{"formula": "hexagonal S₃Sc₂Zr", "sg": "P6₃/mmc, No. 194", "case": "neutral S-site vacancy (V_S) (next to 3 Sc and 3 Zr), cell size N_atoms = 36", "xc": "HISS", "average DOS within approximately ±0.4 eV of the Fermi level [states/eV per atom]": 0.357}
{"formula": "rhombohedral Al₈Ca₃La", "sg": "R3m, No. 160", "case": "Ta incorporated on the Ca sublattice (Ta_Ca) (next to 12 Al, 3 Ca and 1 La), 16.7% Ta-doped", "xc": "OFR2", "average DOS within approximately ±0.4 eV of the Fermi level [states/eV per atom]": 0.499}
{"formula": "orthorhombic ordered NbAs₀.₃₇₅P₀.₆₂₅", "sg": "Pmm2, No. 25", "case": "Sb incorporated on the P sublattice (Sb_P) (site 3 of 5), 20% Sb-doped", "xc": "LDA", "average DOS within approximately ±0.4 eV of the Fermi level [states/eV per atom]": 0.358}
{"formula": "monoclinic Al₂GaNi₃Zn", "sg": "C2/m, No. 12", "xc": "LDA (VWN)", "average DOS within approximately ±0.4 eV of the Fermi level [states/eV per atom]": 0.486}
{"formula": "orthorhombic GeSi₃VW", "sg": "Amm2, No. 38", "case": "Hf incorporated on the W sublattice (Hf_W), 1-in-6 replacement", "xc": "LDA", "average DOS within approximately ±0.4 eV of the Fermi level [states/eV per atom]": 0.329}
{"formula": "CsCl-type InRh", "case": "Ru incorporated on the In sublattice (Ru_In), 1-in-16 replacement", "xc": "r2SCAN", "average DOS within approximately ±0.4 eV of the Fermi level [states/eV per atom]": 0.502, "spin polarization near the Fermi level [%]": -6.73, "total magnetic moment per cell [Bohr magnetons]": 3.966, "highest spin moment of any atom [Bohr magnetons]": 2.337}
{"formula": "orthorhombic BaCoGd₂O₅", "sg": "Immm, No. 71", "case": "Mn incorporated on the Co sublattice (Mn_Co), 1-in-4 replacement", "xc": "PBEsol", "average DOS within approximately ±0.4 eV of the Fermi level [states/eV per atom]": 0.176, "spin polarization near the Fermi level [%]": -43.99, "total magnetic moment per cell [Bohr magnetons]": 66.77, "highest spin moment of any atom [Bohr magnetons]": 6.838}
{"formula": "orthorhombic AuV₅", "sg": "Cmmm, No. 65", "case": "neutral Au-on-vanadium antisite defect (Au_V) (site 2 of 3), cell size N_atoms = 24", "xc": "HSE06", "average DOS within approximately ±0.4 eV of the Fermi level [states/eV per atom]": 0.686}
{"formula": "tetragonal Ba₇Bi₃O₂", "sg": "I4/mmm, No. 139", "xc": "r²SCAN-L", "average DOS within approximately ±0.4 eV of the Fermi level [states/eV per atom]": 0.495}
{"formula": "MoP", "sg": "P-6m2", "xc": "r2SCAN", "average DOS within approximately ±0.4 eV of the Fermi level [states/eV per atom]": 0.386}
{"formula": "orthorhombic ordered LaAs₀.₈Sb₀.₂", "sg": "Immm, No. 71", "case": "Ge incorporated on the As sublattice (Ge_As) (site 1 of 2), 1-in-12 replacement", "xc": "HSE06", "average DOS within approximately ±0.4 eV of the Fermi level [states/eV per atom]": 0.273}
{"formula": "cubic InPd", "sg": "Pm3̄m, No. 221", "case": "Fe incorporated on the Pd sublattice (Fe_Pd), 25% Fe-doped", "xc": "HSE12", "average DOS within approximately ±0.4 eV of the Fermi level [states/eV per atom]": 0.257, "spin polarization near the Fermi level [%]": -9.30, "total magnetic moment per cell [Bohr magnetons]": 2.306, "highest spin moment of any atom [Bohr magnetons]": 3.018}
{"formula": "tetragonal Mo₈Ti₁₅VZr₈", "sg": "I4mm, No. 107", "xc": "r²SCAN+D3(BJ)-ATM+SOC", "average DOS within approximately ±0.4 eV of the Fermi level [states/eV per atom]": 1.336}
{"formula": "Sc6Te4S", "sg": "C2/m", "xc": "r2SCAN", "average DOS within approximately ±0.4 eV of the Fermi level [states/eV per atom]": 0.527, "isotropic shear modulus μ (Hill approximation) [GPa]": 30.28, "Young's modulus E in the Hill approximation [GPa]": 77.32, "Voigt-Reuss-Hill Poisson ratio ν_VRH": 0.277, "longitudinal sound speed in the polycrystalline material [km s⁻¹]": 4.484, "polycrystalline transverse sound velocity [km s⁻¹]": 2.491}
{"formula": "tetragonal Nb₃Te₂", "sg": "I4/mmm, No. 139", "xc": "r²SCAN+D3(BJ)", "average DOS within approximately ±0.4 eV of the Fermi level [states/eV per atom]": 0.515}
{"formula": "Ba6GaBi2", "sg": "P-62m", "xc": "SCAN", "average DOS within approximately ±0.4 eV of the Fermi level [states/eV per atom]": 0.995}
{"formula": "orthorhombic BiIn₃Te₄", "sg": "Pmmn, No. 59", "case": "Mg incorporated on the In sublattice (Mg_In) (site 2 of 2), 1-in-12 replacement", "xc": "PBEsol", "average DOS within approximately ±0.4 eV of the Fermi level [states/eV per atom]": 0.426}
{"formula": "orthorhombic Ni₂PdPt₃Si₆", "sg": "Pmm2, No. 25", "xc": "SOGGA", "average DOS within approximately ±0.4 eV of the Fermi level [states/eV per atom]": 0.265}
{"formula": "tetragonal Ni₁₅SbSn₄", "sg": "P4/mmm, No. 123", "case": "Zn incorporated on the Ni sublattice (Zn_Ni) (site 5 of 6), 6.67% Zn-doped", "xc": "PBEsol", "remark": "doubtful: the average over energy may be far from the value at the Fermi level itself, and can even change the other way", "average DOS within approximately ±0.4 eV of the Fermi level [states/eV per atom]": 0.663}
{"formula": "orthorhombic AgAl", "sg": "Pmmn, No. 59", "case": "neutral Ag-site vacancy (V_Ag), cell size N_atoms = 32", "xc": "PBEsol", "average DOS within approximately ±0.4 eV of the Fermi level [states/eV per atom]": 0.266}
{"formula": "Mg3La4Ge", "sg": "P4/mmm", "xc": "r2SCAN", "average DOS within approximately ±0.4 eV of the Fermi level [states/eV per atom]": 0.904}
{"formula": "full-Heusler Co₂GeMn", "xc": "r2SCAN", "average DOS within approximately ±0.4 eV of the Fermi level [states/eV per atom]": 0.385, "spin polarization near the Fermi level [%]": 56.75, "highest spin moment of any atom [Bohr magnetons]": 3.242, "observed": "ordered moment = 3.25 μB (for Mn, XMCD)"}
{"formula": "tetragonal Mn₂Ni₉Sb", "sg": "P4/mmm, No. 123", "case": "Sn incorporated on the Sb sublattice (Sn_Sb), 1-in-4 replacement", "xc": "r2SCAN", "average DOS within approximately ±0.4 eV of the Fermi level [states/eV per atom]": 0.590, "spin polarization near the Fermi level [%]": -28.58, "total magnetic moment per cell [Bohr magnetons]": 47.69, "highest spin moment of any atom [Bohr magnetons]": 3.647}
{"formula": "rhombohedral CuMnZn₃Zr", "sg": "R3m, No. 160", "xc": "r2SCAN", "average DOS within approximately ±0.4 eV of the Fermi level [states/eV per atom]": 0.568, "spin polarization near the Fermi level [%]": -76.41, "isotropic shear modulus μ (Hill approximation) [GPa]": 56.97, "Young's modulus E in the Hill approximation [GPa]": 146.3, "highest Γ-point phonon frequency of the simulation cell [1/cm]": 313.7, "highest spin moment of any atom [Bohr magnetons]": 3.613}